[HSE06 hybrid DFT] KAgO₂ (C2/c, #15): calculated smallest direct gap = 3.277 eV, energy relative to the Pmmm structure = -11.48 meV/atom
[DFT (PBEsol)] Nb₂Cu (P6₃/mmc, #194), under an applied pressure of 10 GPa: density of states within about 0.2 eV of the Fermi level = 0.855 states/eV per atom
[r2SCAN meta-GGA] RhCu₂Al₄ (Cmmm, #65): lattice constant a = 6.078 Å, lattice constant b = 8.093 Å, lattice constant c = 4.051 Å, density = 5.631 g/cm³, mean distance to the nearest neighbour = 2.527 Å, shortest distance from Cu to its first shell of neighbours = 2.525 Å
[HSE06 hybrid DFT] Au₃AgIn₃Sb₂ (I4̄m2, #119): density of states within about 0.2 eV of the Fermi level = 0.236 states/eV per atom
[PET-OMAD-S (machine-learned potential)] Li₂MoS₄ (Fd3̄m, #227): shear modulus (Hill average) = 17.92 GPa, Young's modulus (Hill average) = 46.90 GPa, elastic constant C11 = 70.94 GPa, elastic constant C12 = 25.68 GPa, elastic constant C44 = 15.33 GPa, Poisson's ratio (Hill average) = 0.308
[MACE-MPA-0 (machine-learned potential)] ordered Hf₀.₇₅Ti₀.₂₅TaSi (Amm2, #38), +2% equibiaxial strain in (001): volume = 17 Å³/atom
[HSE06 hybrid DFT] CsCl-type RhIn (Pm3̄m, #221): calculated band gap = 0.0 eV
[DFT (PBEsol)] lithium orthovanadate (P2/c, #13), uniaxially strained by -1% along [010]: volume = 8 Å³/atom; vs lab value: unstrained Li3VO4 (Pmn21): volume = 10.65 Å³/atom (diffraction)
[DFT (PBEsol)] Fe₃Al₂Si (P3̄m1, #164): net magnetic moment = 0.2 μB/atom
[r2SCAN meta-GGA] L12-ordered Fe₃Pt, +1% biaxial strain parallel to (111), zero out-of-plane strain: mean Fermi velocity = 2.989 10⁵ m/s, spin polarisation near the Fermi level = -79.71 %, largest spin moment on one atom = 3.080 μB, mean in-plane stress, positive in tension = 2.736 GPa; vs lab value: unstrained Fe3Pt (ordered fcc, Pm-3m): ordered moment = 2.7 μB (for Fe)
[r2SCAN meta-GGA] CdGa₄S₇ (C2/c, #15): volume = 23 Å³/atom
[HSE06 hybrid DFT] wurtzite-stannite copper cadmium germanium sulfide, +1% equibiaxial strain in (010): calculated smallest direct gap = 1.732 eV, energy relative to the unstrained cell = 1.294 meV/atom, mean in-plane stress, positive in tension = 1.246 GPa; vs lab value: unstrained Cu2CdGeS4 (Pmn21): band gap = 2.04 eV (powder, external quantum efficiency edge)